Simulation summary

compound	space group	system	functional	remark	calculated band gap [eV]	experiment
C2H4N2NiSe4	P21/c	on the lattice of C2H4N2NiS4	HISS	-	3.0	-
ordered BCl$_{1.5}$I$_{1.5}$	P$\bar{6}$	under an applied pressure of 1 GPa	GW (G₀W₀@PBEsol)	-	4.5	-
V$_{2}$CSb	P6$_{3}$/mmc	keeping the Ti$_{2}$CSb lattice	HSE06	-	0.0	-
AgAuNiIn	P3m1	-	HSE06	-	0.0	-
Mg2LaTaO6	R-3	+1% uniaxial strain along [11-20]	PBEsol	-	4.2	-
Ir$_{2}$CoPt	P4mm	↑↑↓↓ spin order	HSE06	-	0.0	-
wurtzite GaP	-	+1.5% shear deformation between [1$\bar{1}$00] and [0001]	B1WC	-	2.2	GaP (wurtzite, P63mc): band gap 2.13 eV (nanostructure, 4 K)
InGa$_{3}$Te$_{2}$Se$_{2}$	Cm	-3% axial strain in the [010] direction	HSE06+D3	-	1.1	-
Ba4PbSeI2	P2/m	-4.5% biaxial strain in the (001) plane	TASK	doubtful: the gap is so narrow that the bands may be crossed or inverted	0.1	-
Al$_{2}$SiO$_{5}$	Pnnm	under an applied pressure of 4 GPa	GW (G₀W₀@HSE06)	-	8.3	Al2SiO5 (andalusite, Pnnm) at ambient pressure: band gap 9.2 eV (300 K, normal-incidence specular reflectance)
Ca2ScRuO6	C2/m	-	HSE06	-	2.0	-
PbZn$_{7}$O$_{8}$	P3m1	-	HSE06	-	2.4	-
fluorite-type AuAl$_{2}$	-	+4.5% shear deformation between [001] and [110]	HSE06	-	0.0	unstrained AuAl2 (Fm-3m): band gap 0 eV (a metal, no gap)
ordered Ge$_{1.5}$Si$_{1.5}$N$_{4}$	P$\bar{6}$	-	r2SCAN	-	3.8	-
HfTa$_{4}$C$_{3}$N	Cm	+1% axial strain in the [100] direction	LDA	-	0.0	-
CoPt2	I4/mmm	+1% biaxial strain in the (001) plane	LDA	-	0.0	-
TbMnSb2	P4/nmm	+2.4% biaxial strain in the (001) plane	PBEsol+DMFT	4f levels left out	0.0	-
Hf$_{3}$IrPdIn$_{3}$	P$\bar{6}$	biaxial ε$_{∥}$ = +1%, (11$\bar{2}$0) plane	r2SCAN	-	0.0	-
MgNbCo$_{2}$	Fm$\bar{3}$m	-	WC	-	0.0	-
VPt$_{4}$Ni$_{3}$Si$_{4}$	Pm	-	r2SCAN	-	0.0	-
CsRb$_{3}$Cd$_{4}$O$_{2}$Te$_{4}$	P1	-	HSE06	-	2.3	-
Pt$_{3}$Cu$_{4}$	R3m	biaxial ε$_{∥}$ = +2%, (0001) plane	HSE12s	-	0.0	-
MgZrCoRh	P$\bar{4}$2m	-	HSEsol+SOC	-	0.0	-
RhSeBr	P3m1	-	DD-RSH-CAM	-	1.9	-
YC12	Fm-3m	on the lattice of YB12	HSE06	-	0.0	-
Li$_{2}$CdTe$_{2}$	P2$_{1}$/m	under an applied pressure of 0.5 GPa	PBEsol	-	1.0	-
Nb$_{12}$WO$_{33}$	C2	-	HSE06	-	3.5	-
Ge2SSeTe2	P2	at the lattice parameters of Sn2SSeTe2	B1WC	-	1.2	-
Li3NiO2	P42/mnm	-	N12-SX	-	3.5	-
C$_{28}$H$_{26}$N$_{4}$S$_{4}$	P$\bar{1}$	under an applied pressure of 3 GPa	ωB97X	-	4.5	-
MoCuAl$_{2}$	P4/mmm	-	r2SCAN	-	0.0	-
ThSe$_{2}$	P4/nmm	-	HSE06	doubtful	0.6	-